First-principles data

DFT (PBE) run on NbP (I41md), +1.5% uniaxial strain along [001] (remark: without LO-TO splitting) finished: highest phonon wavenumber at q = 0 (without LO–TO splitting) = 376 cm^-1 [expt.: unstrained NbP (I41md): highest zone-centre phonon = 391 cm⁻¹ (single crystal, Raman at room temperature)]
MACE-MPA-0+D3(BJ) (machine-learned potential) run on AgCuCl2 (P3m1, No. 156) (remark: without LO-TO splitting) finished: highest phonon wavenumber at q = 0 (without LO–TO splitting) = 257 cm^-1
DFT (PBE) run on Pt2Au (P-3m1, No. 164), keeping the Pt2Pd lattice (remark: without LO-TO splitting) finished: highest phonon wavenumber at q = 0 (without LO–TO splitting) = 173 cm^-1
DFT (LDA) run on GeSe, sheet (remark: without LO-TO splitting) finished: highest phonon wavenumber at q = 0 (without LO–TO splitting) = 291 cm^-1